Calculated properties

HSE run on Cs2ZnF4 (space group I4/mmm) finished: calculated smallest valence-to-conduction band separation at the same k-point = 7.98 eV
r²SCAN run on C15 LaPt2 finished: mean atomic volume = 19.9 A^3/atom [lab value: volume = 19.43 Å³/atom (diffraction)]